1. CaCu3O4 (Cmmm), -1.5% uniaxial strain along [010]: PBEsol N(E) within ~0.2 eV of E_F 0.328 states/eV per atom, spin polarisation in the vicinity of the Fermi level -0.74 %, largest single-site spin moment (m_max) 0.128 μ_B
2. rhombohedral Cd1 O6 Sc2 Sn1 (R3, No. 146), +1% uniaxial strain parallel to [0001]: r2SCAN average lateral strain -0.255 %
3. hexagonal Ga3 Nb4 (P6/mmm, No. 191), +1% uniaxial strain parallel to [1-100]: PBEsol N(E) within ~0.2 eV of E_F 0.844 states/eV per atom, strain energy 0.897 meV atom⁻¹, tension-positive uniaxial stress 1.883 GPa
4. hexagonal Al3 Hf2 Zr2 (P6/mmm, No. 191), (0001)-plane biaxial strain: +2%, cell clamped out of plane: HSE06 N(E) within ~0.2 eV of E_F 0.286 states/eV per atom, strain energy 14.06 meV atom⁻¹, mean biaxial stress (tension positive) 5.447 GPa
5. triclinic C11H12FAtN4O3 (P1, No. 1): r2SCAN+D3(BJ) (remark: doubtful: the cell isn't fully relaxed) ΔE_f -0.29 eV per atom
6. monoclinic In2Se (diindium selenide) (C2/m, No. 12): HSE06 N(E) within ~0.2 eV of E_F 0.122 states/eV per atom
7. Na4AlGaF10 (C2/m), +3.6% shear strain between [100] and [010]: HSE06+BSE electron–hole binding energy of the lowest direct excitonic state 2.262 eV, E_X (lowest bright state) 6.426 eV, strong-absorption edge at α = 10 × 10⁴ cm⁻¹ 6.313 eV, reflectivity R(λ = 589 nm) 2.984 %, refractive index at 589 nm 1.418
8. hexagonal ordered GaTe0.5Se0.5 (P6_3mc, No. 186): HSE06+D3 volume per atom 28.0 Å^3/atom
9. trigonal Ba1 O8 Zn7 (P3m1, No. 156): LDA (remark: doubtful) orientationally averaged effective hole mass (harmonic average) 4.481 m_0
10. delta-tantalum(III) nitride: optB88-vdW volume per atom 10.8 Å^3/atom; vs measured: TaN (P6/mmm): volume 11.31 Å³/atom (diffraction)
11. orthorhombic O2 Pd1 Rb2 (Immm, No. 71): PBEsol bulk elastic modulus 59 GPa
12. tetragonal C2 Ru1 U2 (I4/mmm, No. 139): PBEsol+SOC N(E) within ~0.2 eV of E_F 1.915 states/eV per atom, largest single-site spin moment (m_max) 0.080 μ_B, largest orbital moment magnitude on any atom 0.070 μ_B